Computed values

## rock-salt ZnO [Fm-3m]
LDA results
calculated E$_{g}$ (direct): 2.579 eV
experiment: ZnO (wurtzite, P63mc): band gap 3.37 eV (bulk)

## CuAu-ordered Al$_{0.5}$Ga$_{0.5}$As
HSE06 results
calculated E$_{g}$ (direct): 1.522 eV

## HfPtS$_{4}$ [P2/m], -1.2% biaxial strain in the (100) plane
PBE0@PBE results
calculated E$_{g}$ (direct): 2.364 eV

## Al$_{2}$NP [P3m1]
HSE06 results
calculated E$_{g}$ (direct): 0.198 eV

## Ca2NH [P-3m1], -3% uniaxial strain along [0001]
PBE0 results
calculated E$_{g}$ (direct): 3.367 eV

## Ge$_{2}$SiN$_{4}$ [Cc], -4.5% biaxial strain in the (010) plane, other dimensions held
PBE0@PBE results
calculated E$_{g}$ (direct): 5.403 eV

## RuP2 [Pnnm], on the lattice of RuAs2
PBEsol results
calculated E$_{g}$ (direct): 0.762 eV

## ordered In$_{0.75}$Ga$_{0.25}$P [Amm2], +1.5% biaxial strain in the (001) plane
PBE results
calculated E$_{g}$ (direct): 0.533 eV
experiment: In0.75Ga0.25P (P63mc): band gap 1.6 eV (nanostructure, 10 K, photoluminescence assigned to band-to-band emission)

## ordered CdSe$_{0.75}$Te$_{0.25}$ [P3m1], -1.5% uniaxial strain along [0001]
r2SCAN+SOC results
calculated E$_{g}$ (direct): 0.381 eV

## K2CdSe2O6 [R-3m], -0.5% biaxial strain in the (0001) plane
HSE06@PBE results
calculated E$_{g}$ (direct): 5.482 eV

## alpha-quartz SiO$_{2}$, +3% biaxial strain in the (0001) plane
HSE06 results
calculated E$_{g}$ (direct): 7.583 eV
experiment: unstrained SiO2 (P42/mnm): optical gap 8.75 eV (single crystal, 290 K, optical absorption threshold)

## ordered GaP$_{0.4}$As$_{0.4}$Sb$_{0.2}$ [Cm], -1.5% biaxial strain in the (001) plane
PBEsol results
calculated E$_{g}$ (direct): 0.540 eV